NiCrVO5 (C2/c); DFT-r2SCAN; atomic volume: 12 Å³/atom
orthorhombic Hf2Mn4Al3C3 (Cmcm); DFT-r2SCAN; atomic volume: 12 Å³/atom
triclinic Mo3O5 (P-1); DFT-HSE06; atomic volume: 11 Å³/atom
triclinic AuGeSe3 (P-1); r²SCAN+rVV10; atomic volume: 28 Å³/atom
CrV2O6 (Pc); r²SCAN+U; atomic volume: 10 Å³/atom
orthorhombic GaSi (Pmma); DFT-r2SCAN; atomic volume: 19 Å³/atom
Ca4TiO5 (Cmcm); r²SCAN+U; atomic volume: 13 Å³/atom
NiInGe (Pnma); DFT-r2SCAN; atomic volume: 17 Å³/atom
tetragonal LiMnAs (P4/nmm); r²SCAN+rVV10; atomic volume: 17 Å³/atom [measured: volume = 18.72 Å³/atom (diffraction)]
monoclinic Pt2ZrSe4 (P2_1/m); r²SCAN+rVV10; atomic volume: 20 Å³/atom
monoclinic NiTi2NbN4 (Cm); DFT-r2SCAN; atomic volume: 11 Å³/atom
tetragonal PaCo2 (I4_1/amd); DFT-r2SCAN; atomic volume: 16 Å³/atom
triclinic Ba3RuP3 (P1); DFT-r2SCAN; atomic volume: 28 Å³/atom
triclinic Ca2TaTe4 (P-1); DFT-r2SCAN; atomic volume: 32 Å³/atom
cubic Ti5Cu8Ga3 (Pm-3m); DFT-PBEsol; atomic volume: 13 Å³/atom
monoclinic MoSn3As6 (P2_1); r²SCAN+rVV10; atomic volume: 24 Å³/atom
InSbO3 (Pccn); r²SCAN+rVV10; atomic volume: 14 Å³/atom
rhombohedral InGa(BO3)2 (R-3); DFT-r2SCAN; atomic volume: 9 Å³/atom
La3AgO5 (R3m); DFT-r2SCAN; atomic volume: 18 Å³/atom
Na3Mn2P3 (P21); DFT-r2SCAN; atomic volume: 20 Å³/atom
orthorhombic Sr2Mg3S5 (Pmn2_1); DFT-r2SCAN; atomic volume: 25 Å³/atom
tetragonal CuP (I4/mmm), no spin; r²SCAN+rVV10; atomic volume: 17 Å³/atom
Nb3S4 (P63mc); r²SCAN+rVV10; atomic volume: 18 Å³/atom
MoOBr2 (C2/c); r²SCAN+U+rVV10; atomic volume: 26 Å³/atom
Ba3ScRhBi4 (Cm); DFT-r2SCAN; atomic volume: 35 Å³/atom
triclinic NaAl(CO3)2·10H2O (P-1); r²SCAN+rVV10; atomic volume: 8 Å³/atom
Zr3MoN6 (Ia-3); DFT-r2SCAN; atomic volume: 12 Å³/atom
SiS3 (Pmma); r²SCAN+rVV10; atomic volume: 23 Å³/atom
HfTiSbSe6 (C2/m); r²SCAN+rVV10; atomic volume: 25 Å³/atom
tetragonal FeGaGe2 (I4/mmm), no spin; DFT-r2SCAN; atomic volume: 16 Å³/atom
SrLaFe4Si4 (P4/mmm); DFT-r2SCAN; atomic volume: 17 Å³/atom
NiFe2CrO6 (R3); DFT-r2SCAN; atomic volume: 10 Å³/atom